DFT results

rutile CoF2; PBEsol; bulk modulus: 120 GPa; vs observed: bulk modulus 104 GPa (at room temperature, by x-ray diffraction under pressure)
NiSi in P6_3/mmc; PBE; density of states at the Fermi level: 0.474 states/eV per atom; mean Fermi velocity: 6.949 10⁵ m/s
L10 AgAu, under uniaxial strain of +2% in the [100] direction; PBEsol; density of states within about 0.2 eV of the Fermi level: 0.282 states/eV per atom; mean Fermi velocity: 12.56 10⁵ m/s; energy relative to the unstrained cell: 1.102 meV/atom; uniaxial stress, positive in tension: 1.148 GPa
PbCd4Te5 in C2/m; LDA; density of states within about 0.2 eV of the Fermi level: 0.143 states/eV per atom
MgBr2, sheet; PBEsol; lattice constant a: 3.815 Å; mean distance to the nearest neighbour: 2.668 Å; height between the outermost atoms: 3.011 Å
ordered YIn0.5Ga0.5O3 in P-6m2; PBEsol; electron effective mass: 0.37 electron masses
Ti5RuAlC3 in R3m, under uniaxial strain of +1% in the [0001] direction; r2SCAN; density of states within about 0.2 eV of the Fermi level: 0.431 states/eV per atom; energy relative to the unstrained cell: 1.180 meV/atom; uniaxial stress, positive in tension: 3.052 GPa
MgSiO3 in R32, under uniaxial strain of +2.4% in the [1-100] direction; MACE-MPA-0+D3(BJ) (machine-learned potential); volume: 9 Å³ per atom; vs observed: unstrained MgSiO3 (Pbca): volume 10.42 Å³/atom (diffraction)
ordered Hf0.6Zr0.4S2, nanosheet, uniaxial strain ε_xx = +1%, x ∥ shortest lattice vector; PBEsol; hole mass (harmonic mean over directions): 0.241 m_e; energy relative to the unstrained cell: 0.848 meV/atom; uniaxial stress, positive in tension: 0.773 N/m
C54-TiSi2, +2.25% uniaxial deformation along [010], cell otherwise fixed; SevenNet-0 (machine-learned potential); energy relative to the unstrained cell: 4.071 meV/atom; uniaxial stress, positive in tension: 4.054 GPa
TiPtAl2 in Fm-3m; PBE; density of states within about 0.2 eV of the Fermi level: 0.675 states/eV per atom; mean Fermi velocity: 2.920 10⁵ m/s; spin polarisation near the Fermi level: 64.99 %; largest spin moment on one atom: 1.329 μB
hexagonal BN, shear strain of +3.38% between the [1-100] and [11-20] directions; GLLB-SC; calculated smallest direct gap: 6.346 eV; vs observed: BN (hexagonal layered, P63/mmc): smallest direct gap 6.36 eV (film, 300 K, photocurrent excitation spectroscopy)
ordered Hg0.5Zn0.5S0.5Te0.5 in R3m; LDA; formation energy: -0.3 eV per atom
LiZn4PBi2 in P4/mmm, at 4.5 GPa; PET-MAD-S 1.6 (machine-learned potential); volume: 24 Å³ per atom
GeSi2 in Imma, at 6 GPa; LDA; lowest optical phonon at the zone centre (negative if imaginary): 97.63 cm⁻¹
BaSnSTe in Pmm2; PBEsol; density: 5.220 g/cm³; mean distance to the nearest neighbour: 2.894 Å; lattice constant a: 4.296 Å; lattice constant b: 5.716 Å; lattice constant c: 10.77 Å; mean distance from the Sn site to its 5 nearest neighbours: 2.946 Å
BaMnAu2 in P4/mmm, -0.5% biaxial strain in the (110) plane; PBEsol; calculated band gap: 0.0 eV
Na3Cl2I in P-3m1, +1.6% biaxial strain in the (0001) plane; HSE06@PBE; calculated band gap: 3.9 eV
CoAg in R-3m, at 12 GPa; PBE; volume: 13 Å³ per atom
Y3TaO7 in C2221, +3% biaxial strain in the (001) plane; HSE06@PBE; calculated smallest direct gap: 5.650 eV
ScInS2Te in Imm2; PET-OMat-S (machine-learned potential); formation energy: -0.9 eV per atom
rocksalt YS; PBEsol; density: 4.953 g/cm³; mean distance to the nearest neighbour: 2.727 Å; lattice constant a: 5.454 Å; mean distance from the S site to its 6 nearest neighbours: 2.727 Å; vs observed: density 4.92 g/cm³ (cubic), a = 5.492 Å
NbRu2Al in P4/mmm; PBE; density of states within about 0.2 eV of the Fermi level: 0.312 states/eV per atom
Pd2CuSb in P-6m2; PW91; density of states within about 0.2 eV of the Fermi level: 0.464 states/eV per atom; mean Fermi velocity: 6.624 10⁵ m/s